DFT results

Compound & Space group & System & Functional & Volume [Å³/atom] & expt. \\
\hline
strontium metatantalate (SrTa2O6) & P4/mmm & under biaxial strain of +2% in the (001) plane & PET-OMAD-S (machine-learned potential) & 14.1 & unstrained SrTa2O6 (Pnma): volume 13.12 Å³/atom (diffraction) \\
TiSn3SSe7 & P3m1 & under biaxial strain of +1.5% in the (0001) plane & r2SCAN+D3(BJ) & 25.3 & - \\
CsGeBiI6 & P312 & - & r2SCAN meta-GGA & 51.5 & - \\
UPb & I4_1/amd & - & PET-OMat-S (machine-learned potential) & 27.3 & volume 27.57 Å³/atom (diffraction) \\
In5NP2As2 & R3m & - & GFN1-xTB (tight binding) & 25.0 & - \\
SnC6Si & Amm2 & -1% uniaxial strain along [010] & rev-vdW-DF2 & 15.7 & - \\
Mg2Sc2Pd3Pt9 & Cm & Cm configuration, 33% heteroatomic pairs & r2SCAN meta-GGA & 15.4 & - \\
Cd4MgPbSe4Te2 & Pmm2 & pressurized to 3 GPa & DFT (PBEsol) & 29.6 & - \\